Calculated properties

Sn3PtS6Se2 (Cm) (at 3 GPa) was studied in GLLB-SC, where its calculated band gap equals 1.31 eV.
Nb6CN5 (C2/m) was studied in DFT-PBEsol, where its calculated band gap equals 0.00 eV.
Within DFT (LDA), Zn2GaAl3O8 (Cm) is found to have a calculated band gap of 2.28 eV.
lanthanum yttriate (LaYO3) (P3m1) was studied in PBE0@PBE, where its calculated band gap equals 6.65 eV.
TiSn2S3Se3 (P3m1) was studied in LDA (VWN), where its calculated band gap equals 0.00 eV.
Within DFT-PBE, Hg4SeTe3 (P-43m) (-1.2% uniaxial strain along [111]) is found to have a calculated band gap of 0.00 eV.
β-bismuth orthoniobate was studied in DFT-r2SCAN, where its calculated band gap equals 3.05 eV. In experiments on it, the band gap is 3.36 eV (powder, diffuse reflectance).
Within GLLB-SC, InSc2N3 (Cmcm) is found to have a calculated band gap of 2.95 eV.
pseudobrookite-type magnesium dititanate was studied in DFT (LDA), where its calculated band gap equals 2.70 eV. When MgTi2O5 (Cmcm) is measured, the band gap is 3.6 eV (298 K).
Within DFT (LDA), WMoS2Te2 (Pm) is found to have a calculated band gap of 0.00 eV.
cadmium silicon diarsenide (CdSiAs2) (P3m1) (at 1 GPa) was studied in DFT-r2SCAN, where its calculated band gap equals 0.00 eV. Experimentally, CdSiAs2 (I-42d) at ambient pressure has a band gap of 1.52 eV.
FeCo2MnNi4 (P-4m2) was studied in LDA (VWN), where its calculated band gap equals 0.00 eV.